First-principles data

When Ga2PSb (P3m1) (-1% uniaxial strain along [1-100]) is calculated with r2SCAN meta-GGA, the mean atomic volume is 24.3 A^3/atom.
We ran rVV10 on BiSb3P4S4 (P1) and found that its mean atomic volume is 27.2 A^3/atom.
When ordered In0.5Al0.5Sn (P4/mmm) is calculated with DFT (PBEsol), the mean atomic volume is 24.1 A^3/atom.
Measurements on unstrained InSb (F-43m) find a volume of 33.98 Å³/atom (diffraction). When InSb-I (+3.6% strain applied along the [110] axis) is calculated with HISS+SOC, the mean atomic volume is 34.8 A^3/atom.
In experiments on NiTe (P63/mmc), the volume is 18.15 Å³/atom (diffraction). When NiTe (Cmcm) is calculated with HSE06 hybrid DFT, the mean atomic volume is 19.1 A^3/atom.
When NbW (Cmm2) is calculated with r2SCAN meta-GGA, the mean atomic volume is 16.8 A^3/atom.
When ordered CdSe0.5Te0.5 (P-4m2) is calculated with SCAN, the mean atomic volume is 31.7 A^3/atom.
We ran PET-OMat-S (machine-learned potential) on AlNi3Pt4 (I4/mmm) and found that its mean atomic volume is 13.5 A^3/atom.